Benchmark for jarosite-type NaV3(SO4)2(OH)6

Curie-Weiss temperature. Calculations give 89 K with r²SCAN+U. Measurements give 53 K.

Volume. Calculations give 9.92 Å³/atom with r²SCAN+U. Measurements give 9.90 Å³/atom (217 K, diffraction).